Computed values

compound	symmetry	system	functional	remark	result	measured
InGaZnO4	R3m	Er substituting for In, 1 in 4	HSE	doubtful	calculated widest band gap in the vicinity of the Fermi level 3.262 eV	undoped InGaZnO4 (R-3m): band gap 3.27 eV (powder, optical gap)
TaNb2W2Mo	Cmmm	(010) surface, 11.4 Å film	HSE	-	DOS near EF (about ±0.2 eV) 0.638 states/eV per atom	-
iron silicide Fe5Si	P4/mmm, tetragonal	(1 1 0) surface, 7.9 Å thick film	GGA-PBEsol	-	electron work function 5.0 eV	-
gamma-magnesium orthogermanate	-	-	r²SCAN	-	length of lattice vector a 8.248 angstrom	a = 8.225 Å (spinel)